First-principles data

We ran LDA on 2H-GaAs and found that its atomic volume is 22.2 Å3/atom. As measured, GaAs (F-43m) has a volume of 22.59 Å³/atom (diffraction). When wurtzite BN is calculated with PBE, the atomic volume is 6.0 Å3/atom. Experiment gives BN (F-43m) a volume of 5.91 Å³/atom (diffraction). We ran PET-OMAD-S (machine-learned potential) on Al4CuRu in P4/mmm and found that its atomic volume is 16.3 Å3/atom. We ran MACE-MPA-0 (machine-learned potential) on Co2Fe2HfY in Imm2 and found that its atomic volume is 14.9 Å3/atom.